According to PBEsol, Zn12AuPtSr2 in I4/mmm (remark: without LO-TO splitting) has a highest optical phonon frequency at Γ of 199 cm^-1.
According to LDA, C5H13Cl3N2Cd in P21 has a directional harmonic mean hole mass ⟨1/m_h*⟩⁻¹ of 3.150 mₑ.
According to rMS-RPBEl, AgNiS2 in P63/mmc (+2.25% biaxial strain in the (0001) plane) has a reflectance (589 nm) of 51.75 %, a 589 nm refractive index of 3.170, an optical constant k at λ = 589 nm of 2.982, a 193 nm refractive index of 1.273 and an optical constant k at λ = 193 nm of 0.980.
At the rev-vdW-DF2 level, Zr2S3Se in Pm shows a directional harmonic mean hole mass ⟨1/m_h*⟩⁻¹ of 0.658 mₑ, an arithmetic mean of the Voigt and Reuss shear moduli of 24.88 GPa, a Hill Young's modulus E_H of 60.57 GPa and a Poisson's ratio ν_H in the Hill approximation of 0.217.
According to r2SCAN, CoTa in Pm-3m (remark: not the ground state) has a N(E) within ~0.2 eV of E_F of 0.307 states/eV per atom, an average v_F of 4.678 10⁵ m/s, a near-E_F spin polarization of 37.88 %, a largest local spin magnetic moment μ_spin of 1.681 μ_B and an orbital moment m_orb of the most strongly magnetic element of 0.099 μ_B.
At the PET-OMat-S (machine-learned potential) level, Zn5Pd2Ba in Immm shows a formation energy from the elements of -0.37 eV per atom.
At the BEEF-vdW level, Sc8C2N2Se3S in C2/m shows a cell volume per atom of 15.8 Å³ per atom.
According to r2SCAN, Cu3VSe4 in Imm2 has a formation energy from the elements of -0.43 eV per atom.
According to B1WC, Bi4Cu2Mg2Ba3 in P-3m1 (+1% (0001) biaxial strain) (remark: doubtful: the run may have ended in a false, metastable or unconverged electronic or spin state) has a calculated E_g^dir of 0.253 eV.
According to mBEEF, Pd3Rh2 in R-3m (uniaxially strained by +0.8% along [1-100]) has a calculated E_g of 0.00 eV.
According to vdW-DF-cx, Ru2ScKO6 in P4/mmm has a calculated E_g of 0.00 eV.
According to LDA, Al4NAs3 in Pmm2 has a N(E) within ~0.2 eV of E_F of 0.036 states/eV per atom.
According to PET-OMAD-S (machine-learned potential), AuCu3 in Pmm2 has an arithmetic mean of the Voigt and Reuss shear moduli of 45.77 GPa, a Hill Young's modulus E_H of 125.0 GPa, a Poisson's ratio ν_H in the Hill approximation of 0.366, a speed of sound (longitudinal, polycrystalline) of 4.168 km s⁻¹, a speed of sound (shear waves, polycrystal) of 1.918 km s⁻¹ and a Debye temperature from elastic constants of 274.1 K. As measured, AuCu3 (phase not stated) has a Debye temperature of 285 K (calorimetric, limit T to 0 K). As measured, AuCu3 (fcc, Fm-3m) has a Young's modulus of 114.74 GPa (polycrystal).
According to LDA, In3Pd2 in P-3m1 has a N(E) within ~0.2 eV of E_F of 0.301 states/eV per atom.
According to PBEsol, ReRb2CsO4 in I-4 has a C44 of 12.08 GPa, a Poisson's ratio ν_H in the Hill approximation of 0.320, a speed of sound (longitudinal, polycrystalline) of 2.928 km s⁻¹, a speed of sound (shear waves, polycrystal) of 1.508 km s⁻¹ and a Debye temperature from elastic constants of 180.2 K.
According to TASK, AlGa6N2Sb5 in Cm has a calculated E_g of 0.00 eV.
According to LDA, Zr2As2Te in Immm (remark: doubtful: it includes the strain energy of another functional's geometry) has a formation energy from the elements of -0.79 eV per atom.
According to r²SCAN+D3(BJ), CuK2C2O6 in Fdd2 (at 3 GPa) has a cell volume per atom of 12.6 Å³ per atom. Experiment gives CuK2C2O6 (Fdd2) at ambient pressure a volume of 14.11 Å³/atom (diffraction).
According to MACE-MPA-0 (machine-learned potential), CaGe4O9 in C2 (ε_biax = +1% in the (010) plane, all other strains zero) has a total energy per atom referenced to zero strain of 2.156 meV atom⁻¹ and a half-trace of the in-plane stress tensor (compression negative) of 2.690 GPa.
According to HSE06, ZnPt5Fe2 in I4/mmm (↑↓↑↓ spin stacking of (110) planes) (remark: doubtful: it includes the strain energy of another functional's geometry) has an E − E_FM (reference started ferromagnetic) of 83.72 meV per Fe atom.
According to PBEsol, Pd5Pt2Fe7 in P4/mmm has a theoretical density of 11.67 g/cm^3, an average distance from each atom to its closest neighbor of 2.652 angstrom, an a-axis lattice constant of 2.680 angstrom, a c of 26.00 angstrom and an average of the 12 shortest interatomic distances from the Pd site of 2.661 angstrom.
According to PBEsol, SrMoO3 in Imma (+4.5% shear strain between [100] and [001]) has a total energy per atom referenced to zero strain of 8.735 meV atom⁻¹ and a shearing stress of 4.964 GPa.
According to WC, Au2Sr in P6/mmm (in the BaAu2 lattice) has a N(E) within ~0.2 eV of E_F of 0.347 states/eV per atom and an average v_F of 7.721 10⁵ m/s.
At the PBEsol level, GeSi7 in Cm shows a cell volume per atom of 20.4 Å³ per atom.